Calculated properties

When Ti₅N₆ (Cmcm, No. 63) is calculated with r²SCAN, the volume is 9.7 Å³ per atom.

When lonsdaleite Ge is calculated with r²SCAN, the volume is 22.8 Å³ per atom. In the lab, Ge (Fd-3m) shows a volume of 22.63 Å³/atom (298 K, diffraction).

We ran r²SCAN on PtThSi (F4̄3m, No. 216) (NSP calculation) and found that its volume is 23.7 Å³ per atom.

When CaCu5V2O12 (P2) is calculated with r²SCAN, the volume is 9.9 Å³ per atom.

We ran r²SCAN on ScGeS₃ (R3̄, No. 148) and found that its volume is 22.7 Å³ per atom.

When Hg2TeSe (R3m) is calculated with r²SCAN+rVV10, the volume is 31.8 Å³ per atom.

When Pt₅Sc₄ (P4/m, No. 83) is calculated with r²SCAN, the volume is 18.2 Å³ per atom.

When Pd₃BaSi (Imma, No. 74) is calculated with r²SCAN, the volume is 20.9 Å³ per atom.

When ordered In₀.₅Ga₀.₅As (P4̄2c, No. 112) is calculated with r²SCAN+rVV10, the volume is 25.2 Å³ per atom.

When Ag₂Pt₄Sr₇Sb₆Cl₂ (R3̄m, No. 166) is calculated with r²SCAN+rVV10, the volume is 27.1 Å³ per atom.

We ran r²SCAN on Pd₈Te (I4/mmm, No. 139) and found that its volume is 15.6 Å³ per atom.

When V₄SrNa₂O₁₂ (P4/nbm, No. 125) is calculated with r²SCAN, the volume is 14.6 Å³ per atom. In the lab, it shows a volume of 14.77 Å³/atom (diffraction).

We ran r²SCAN on AlHf₆Ge₁₃O₄₂As (P1, No. 1) and found that its volume is 13.7 Å³ per atom.

When Pd6GaO8 (Fm-3m) is calculated with r²SCAN, the volume is 13.8 Å³ per atom.

We ran r²SCAN on L12 Rh₃Th and found that its volume is 17.3 Å³ per atom. When it is measured, the volume is 17.82 Å³/atom (diffraction).

We ran HSE06 on Nb₂Sn₂O₇ (Pbcn, No. 60) and found that its volume is 15.4 Å³ per atom.

When In₂₀Nb₇Zr (Pmm2, No. 25) is calculated with r²SCAN, the volume is 21.9 Å³ per atom.

When ordered In₀.₅Ga₀.₅S (I4/mcm, No. 140) is calculated with r²SCAN, the volume is 23.5 Å³ per atom.

We ran r²SCAN on Na₃SeF (Pm3̄m, No. 221) and found that its volume is 17.9 Å³ per atom.

We ran r²SCAN on AlAu₃ReSi (P2₁/m, No. 11) and found that its volume is 15.8 Å³ per atom.

When Co₃B₂O₆ (Pnnm, No. 58) is calculated with r²SCAN+U, the volume is 9.5 Å³ per atom. Measurements on it find a volume of 9.49 Å³/atom (diffraction).

We ran r²SCAN+rVV10 on Sr₃SiO (Pnma, No. 62) and found that its volume is 25.3 Å³ per atom. Experimentally, it has a volume of 25.54 Å³/atom (diffraction).

When Al₂MgO₄ (P2/c, No. 13) is calculated with r²SCAN, the volume is 9.3 Å³ per atom. Measurements on Al2MgO4 (Fd-3m) find a volume of 9.42 Å³/atom (diffraction).

We ran r²SCAN on La₄SiTe₃ (Cmmm, No. 65) and found that its volume is 33.6 Å³ per atom.